tugtupite (Na4BeAlSi4O12Cl): calculated and measured properties

Bulk modulus: calculated: r²SCAN 61.8 GPa | measured: 62 GPa (tugtupite)
Lattice constant c: calculated: r²SCAN 8.87 Å | measured: 8.873 Å (tugtupite); 8.817 Å (beryllosodalite, tetragonal); 8.856 Å (306 K, diffraction)
Density: calculated: r²SCAN 2.36 g/cm³ | measured: 2.3 g/cm³ (tugtupite); 2.4 g/cm³ (tugtupite, from specific gravity, natural massive material)
Lattice constant a: calculated: r²SCAN 8.622 Å | measured: 8.626 Å (306 K, diffraction); 8.64 Å (tugtupite)
Volume: calculated: r²SCAN 14.34 Å³/atom | measured: 14.33 Å³/atom (338 K, diffraction); 14.33 Å³/atom (306 K, diffraction); 14.40 Å³/atom (293 K, diffraction)